Computed values

With SevenNet-0 (machine-learned potential), we obtain for Ta4SnC2Se (P-6m2) a single-crystal elastic constant C44 of 38.11 GPa, a Poisson's ratio (Voigt–Reuss–Hill average) of 0.373, a longitudinal wave velocity of the polycrystalline aggregate of 4.242 km s⁻¹, a transverse wave speed cT in a polycrystalline solid of 1.911 km s⁻¹ and a θD^el of 258.4 K.
As measured, Nb (Im-3m) has a shear modulus of 36.94 GPa (298 K), a Young's modulus of 105 GPa (293 K, isotropic aggregate), a C11 of 246.5 GPa (bcc, single crystal, 300 K), a C12 of 135 GPa (bcc), a C44 of 28.4 GPa (single crystal, 298 K) and a Poisson's ratio of 0.397 (bcc, 298 K). Calculations on Nb with ADP (force field) yield a GH of 52.36 GPa, a Hill-averaged Young's modulus of 141.0 GPa, a single-crystal elastic constant C11 of 225.7 GPa, a single-crystal elastic constant C12 of 117.0 GPa, a single-crystal elastic constant C44 of 51.06 GPa and a Poisson's ratio (Voigt–Reuss–Hill average) of 0.347.
Calculations on Rb2AgAsF6 (Fm-3m) with MACE-MPA-0 (machine-learned potential) yield a mean atomic volume of 18.7 A^3/atom.
Calculations on Cu1 Ta1 W6 (P4/mmm) with DFT-PBEsol yield a softest optical mode frequency at q = 0 (negative if unstable) of 88.09 1/cm.
Calculations on Au2 Mg1 Mn1 (Fm-3m) with hybrid DFT (HSE06) yield a density of electronic states g(E) within roughly 0.2 eV on either side of the Fermi level of 0.280 states/eV per atom, a spin polarization P close to the Fermi level of -22.04 % and a largest local magnetic moment (spin contribution) of 4.342 Bohr magnetons.
With PET-OMat-S (machine-learned potential), we obtain for Cu1 Ga2 Y1 Zn1 (I4mm) a single-crystal elastic constant C44 of 45.73 GPa, a Poisson's ratio (Voigt–Reuss–Hill average) of 0.314, a longitudinal wave velocity of the polycrystalline aggregate of 4.380 km s⁻¹, a transverse wave speed cT in a polycrystalline solid of 2.280 km s⁻¹ and a θD^el of 290.3 K.
With PET-OMat-S (machine-learned potential), we obtain for Y2Zn2In (P4/mbm) a GH of 39.70 GPa, a Hill-averaged Young's modulus of 98.26 GPa, a single-crystal elastic constant C11 of 113.8 GPa, a single-crystal elastic constant C12 of 37.15 GPa, a single-crystal elastic constant C13 of 41.36 GPa and a single-crystal elastic constant C33 of 95.51 GPa.
Calculations on Sn3Ge2Si3 (P3m1) with DFT (r2SCAN) yield a cell parameter a of 4.145 angstrom, a c-axis length of 13.94 angstrom, a crystallographic density Dx of 4.687 g/cm3 and a ⟨dNN⟩ of 2.512 angstrom.
Calculations on Ca1 Cd2 P2 (P-3m1) (-2% (0001) biaxial strain) with DFT-PBEsol yield a softest optical mode frequency at q = 0 (negative if unstable) of 81.31 1/cm.
Experiment gives unstrained VRh3 (Pm-3m) a volume of 13.55 Å³/atom (diffraction). With vdW-DF-C09, we obtain for L12 VRh3 (-0.8% (001) biaxial strain) a mean atomic volume of 13.2 A^3/atom.
With DFT-PBEsol, we obtain for Co2 Cr1 (Cm) (at 4 gigapascals) a maximum first-shell bond length around chromium of 2.503 angstrom and a volume change of -1.381 %.
With hybrid DFT (HSE06), we obtain for Ag3 Nb1 Se1 Te3 (Ima2) an energy relative to the ordered R3m structure of 2.948 meV per atom.
Calculations on Al4 Mn1 Ni2 (R-3m) with PBEsol+DMFT yield a largest paramagnetic-state d-shell local moment at long times of 1.841 Bohr magnetons, a maximum equal-time d-shell moment of 2.484 Bohr magnetons and a quasiparticle mass renormalisation of 3.005.
Calculations on Ag2 Cu1 Fe1 O8 P2 (P-4) with DFT-PBEsol yield a mean atomic volume of 13.1 A^3/atom.
With DFT (r2SCAN), we obtain for Pb1 Sn1 Te2 (C2/m) a crystallographic density Dx of 7.177 g/cm3 and a ⟨dNN⟩ of 3.209 angstrom.
With hybrid DFT (HSE06), we obtain for C2 Ca1 Cd1 O6 (R-3) a calculated direct band gap of 6.317 eV and a median energy of optical transitions of 12.90 eV.
Calculations on Co7 Cu2 Y3 (R-3m) (at the lattice parameters of Y3Co7Pt2) with DFT (r2SCAN) yield a density of electronic states g(E) within roughly 0.4 eV on either side of the Fermi level of 0.761 states/eV per atom, a spin polarization P close to the Fermi level of -47.07 % and a largest local magnetic moment (spin contribution) of 1.694 Bohr magnetons.
With PBEsol+DMFT, we obtain for Rb2PdH6 (Fm-3m) (-1% biaxial strain in the (001) plane) a largest paramagnetic-state d-shell local moment at long times of 0.018 Bohr magnetons and a maximum equal-time d-shell moment of 0.835 Bohr magnetons.
With DFT (r2SCAN), we obtain for Si2 Ta1 (C2/m) a density of electronic states g(E) within roughly 0.2 eV on either side of the Fermi level of 0.527 states/eV per atom.
With DFT (r2SCAN), we obtain for Br1 F6 K1 (R-3m) a calculated VBM–CBM gap of 4.04 eV.
With hybrid DFT (HSE06), we obtain for Cs4 Pd2 Se1 Te3 (Cmc21) (Cm ordering, 50% unlike pairs) an energy relative to the ordered Pm structure of 2.393 meV per atom.
With rev-vdW-DF2, we obtain for Pt2 S1 Se5 Ti1 (Cm) a mean atomic volume of 21.1 A^3/atom.
Calculations on Pb5Ge2Sn3 (Imm2) (+1% biaxial strain in the (010) plane) with PET-MAD-S 1.6 (machine-learned potential) yield a total energy per atom referenced to zero strain of 1.457 meV per atom and a mean in-plane normal stress in the tension-positive convention of 0.648 GPa.
Calculations on As4 Ca1 Cu4 Mg1 Sr2 (C2/m) with hybrid DFT (HSE06) (remark: doubtful: it includes the strain energy of another functional's geometry) yield a formation energy of -0.81 eV/atom.